Computed values

Ba2CdAs2(100) (Cmc2_1), 6.8 Å film; HSE06@PBE; ionization potential (IP): 3.82 eV
HgGeBr5Cl, two-dimensional crystal; HSE06@PBE (remark: doubtful); ionization potential (IP): 7.61 eV
rhombohedral CsGeBr3 (R3m), (11-20) surface, 16.0 Å film; revPBE; ionization potential (IP): 5.48 eV
In3PAs2(010) (Imm2), 19.0 Å film; HSE06; ionization potential (IP): 5.28 eV
indium(I) iodide (InI) (Cmcm), (001) facet, 9.3 Å film; r²SCAN; ionization potential (IP): 5.44 eV
ordered Sc0.5In0.5N(100) (C2/m), 13.7 Å film; GGA-PBE; ionization potential (IP): 4.16 eV
ordered Hf0.5Zr0.5O2(110) (I4_1/a), 7.1 Å film; vdW-DF-cx; ionization potential (IP): 5.75 eV
γ-GaSe (R3m), sheet, 1 layer; rev-vdW-DF2; ionization potential (IP): 6.02 eV [measured: GaSe (P-6m2): ionisation energy = 5.4 eV (ultraviolet photoemission in ultrahigh vacuum)]
monoclinic ZrO2 (P21/c), (001) surface, 5.2 Å film; PBE0@PBE; ionization potential (IP): 8.69 eV
LiOH (P4/nmm), sheet, 1 layer; r2SCAN+D4; ionization potential (IP): 5.43 eV
Sb2O3 (Pccn), (001) surface, 5.4 Å film; GGA-PBE; ionization potential (IP): 5.70 eV
AgTlSe (Pnma), (010) surface, 4.7 Å film; GGA-PBE; ionization potential (IP): 3.88 eV
GeAsSe, neutral Ge-site vacancy (site 1 of 2) in a sheet, 24-atom cell; r²SCAN; ionization potential (IP): 5.21 eV
Ni3Cl5Br (Cm), two-dimensional crystal, 2 layers; vdW-DF2 (remark: doubtful); ionization potential (IP): 6.66 eV
aluminum orthophosphate (AlPO4) (P2_1), (001) facet, 4.5 Å film; HSE06; ionization potential (IP): 9.60 eV
AgAuIn2O4(11-20) (P-6m2), 4.9 Å film; GGA-PBEsol; ionization potential (IP): 4.70 eV
Rb3Bi, (0001) film, about 12 Å thick, with Cs for the outermost Rb; HSE03; ionization potential (IP): 2.12 eV
chalcopyrite CuInS2 (I-42d), (110) surface, 5.8 Å film; GGA-PBE; ionization potential (IP): 5.16 eV [measured: CuInS2 (I-42d): ionisation energy = 5.05 eV]
ordered GeS0.25Te0.625Se0.125, two-dimensional crystal; GGA-PBEsol (remark: doubtful); ionization potential (IP): 4.14 eV
beta-Ge3N4 (P63/m), (0001) surface, 4.7 Å film; r²SCAN; ionization potential (IP): 6.31 eV
rock-salt magnesium selenide(001), 13.6 Å film; revPBE; ionization potential (IP): 5.25 eV
AlB3N2P2 (Cm), two-dimensional crystal, 1 layer; r2SCAN+D3(BJ); ionization potential (IP): 5.47 eV
gallium orthophosphate (GaPO4) (I-4), (100) facet, 4.9 Å film; GGA-PBE; ionization potential (IP): 8.19 eV
antimony(III) selenide (Sb2Se3) (Pnma), two-dimensional crystal, 2 layers; PBEsol+D3(BJ); ionization potential (IP): 5.02 eV [measured: Sb2Se3 (orthorhombic, Pbnm setting, Pnma): ionisation energy = 5.13 eV ((100) face, XPS valence band edge and secondary electron cut-off)]
ordered InAs0.5Sb0.5(11-20) (P3m1), 6.8 Å film; GGA-PBE; ionization potential (IP): 4.98 eV
chromium(III) bromide (CrBr3), two-dimensional crystal; GGA-PBE; ionization potential (IP): 6.15 eV
wurtzite cuprous chloride(10-10) (P6_3mc), 13.2 Å film; vdW-DF; ionization potential (IP): 5.53 eV
Be3ZnS2Te2(11-20) (R3m), 3.8 Å film; GGA-PBE; ionization potential (IP): 5.98 eV
Al2PSb (R3m), (11-20) surface, 6.2 Å film; LDA; ionization potential (IP): 5.23 eV
indium(III) fluoride (InF3) (R-3c), (11-20) facet, 13.5 Å film; HSE06@PBE; ionization potential (IP): 11.46 eV
HgZnSeTe (R3m), (11-20) surface, 6.4 Å film; LDA; ionization potential (IP): 5.42 eV
Cd2HgS2Te(11-20) (P3m1), 8.6 Å film; SCAN; ionization potential (IP): 5.78 eV